Simulation summary

When MoWN2 (P-3m1) (+1% (0001) biaxial strain) is calculated with WC, the DOS near EF (about ±0.2 eV) is 0.432 states/eV per atom and the avg. Fermi velocity vF is 7.367 10⁵ m/s.
When CdPbGeSe4 (I-4) is calculated with GLLB-SC, the me* is 0.79 m_0.
We ran PBE on AlMn2Nb (Fm-3m) (spins antiparallel between neighbouring (111) planes) and found that its density is 7.164 g cm⁻³ and its ⟨dNN⟩ is 2.586 Å.
When GaIn3N4 (P3m1) (-2% (0001) biaxial strain) is calculated with PBE, the volume is 14.6 Å3/atom.
When FeW (Cmmm) (-2.4% (001) biaxial strain) is calculated with PBEsol, the volume is 13.0 Å3/atom.
We ran HSE06@PBE on a sheet of MoW3S8 (uniaxial strain εyy = +2%, y in-plane and ⊥ shortest lattice vector) and found that its ionization potential (IP) is 5.95 eV.
When CrPdO2 delafossite (sheared by +1.2% between the [0001] and [1-100] axes) is calculated with PBE (remark: not the ground state), the avg. Fermi velocity vF is 2.986 10⁵ m/s, the largest local magnetic moment (spin contribution) is 2.753 Bohr magnetons, the elastic strain energy is 0.227 meV/atom and the τ is 0.527 GPa. Experiment gives unstrained CrPdO2 (delafossite, R-3m) an ordered moment of 2.2 μB (single crystal, for Cr, 2 K, single-crystal neutron diffraction).
We ran PBEsol on CaH2GeO4 (I-42d) (pressurized to 9 GPa) and found that its volume is 9.4 Å3/atom.